Task: estimate the MGGAC result for NbW₃Se₅Te₃ in P3m1 (+3% uniaxial strain along [0001]) (remark: doubtful: the run may have ended in a false, metastable or unconverged electronic or spin state).
Answer: density of states within about 0.4 eV of the Fermi level 0.247 states/eV per atom

Task: estimate the rMS-RPBEl result for HfZrPt12In2 in I4/mmm.
Answer: density of states within about 0.4 eV of the Fermi level 0.470 states/eV per atom

Experiment gives BaMn2Ge2 (I4/mmm) an ordered moment of 3.66 μB (for Mn, 2 K, neutron powder diffraction).
Q: What does vdW-DF2 give for BaMn₂Ge₂ in I4/mmm (spins alternating (110) planes)?
A: The density of states within about 0.4 eV of the Fermi level is 0.982 states/eV per atom, the spin polarisation near the Fermi level is -1.07 %, the largest spin moment on one atom is 3.138 μB and the energy relative to the ferromagnetic start is 171.3 meV per Mn atom.

Task: estimate the DFT (LDA) result for Co₄CuSe₈ in F-43m (-1% biaxial strain in the (111) plane).
Answer: density of states within about 0.4 eV of the Fermi level 0.624 states/eV per atom

Task: estimate the DFT-r2SCAN result for ScZr₃Cu₄ in P4/mmm.
Answer: density of states within about 0.4 eV of the Fermi level 1.040 states/eV per atom

Q: What does DFT-HSE06 give for HfTiZn₄Al₆ in I-42m?
A: The density of states within about 0.4 eV of the Fermi level is 0.345 states/eV per atom.

Q: What does DFT-HSE06 give for Sc8BiSbTe6 in Fmm2 (+2% uniaxial strain along [010])?
A: The density of states within about 0.4 eV of the Fermi level is 0.469 states/eV per atom.

Q: What does BEEF-vdW give for Ga7AlP4Bi4 in R3m?
A: The density of states within about 0.4 eV of the Fermi level is 0.141 states/eV per atom.

Task: estimate the HISS+SOC result for TaV₂Ni₆Hg₃ in Cmmm (on the lattice of TaV2Ni6Zn3).
Answer: density of states within about 0.4 eV of the Fermi level 0.400 states/eV per atom

Q: What does DFT-r2SCAN give for Pd₃Ni₃Ag₂AuSn₆ in R3 (+2% biaxial strain in the (10-10) plane, other dimensions held)?
A: The density of states within about 0.4 eV of the Fermi level is 0.353 states/eV per atom, the energy relative to the unstrained cell is 11.33 meV/atom and the mean in-plane stress, positive in tension is 4.723 GPa.

Task: estimate the OFR2 result for TaWMoN3 in R3.
Answer: density of states within about 0.4 eV of the Fermi level 0.428 states/eV per atom

Task: estimate the optPBE-vdW result for V11Ir in Immm.
Answer: density of states within about 0.4 eV of the Fermi level 1.299 states/eV per atom

Q: What does DFT-r2SCAN give for Ta4ReTe10 in Cm?
A: The density of states within about 0.4 eV of the Fermi level is 0.465 states/eV per atom.

Task: estimate the optPBE-vdW result for NiAlCl6 in C2/m (+1.5% biaxial strain in the (100) plane).
Answer: density of states within about 0.4 eV of the Fermi level 0.329 states/eV per atom, spin polarisation near the Fermi level 79.21 % and largest spin moment on one atom 0.675 μB

Task: estimate the DFT-r2SCAN result for TaRuP in Pnma (on the lattice of TaFeP).
Answer: density of states within about 0.4 eV of the Fermi level 0.249 states/eV per atom

Q: What does DFT-PBEsol give for V3WTi2C6 in C2/m?
A: The density of states within about 0.4 eV of the Fermi level is 0.419 states/eV per atom.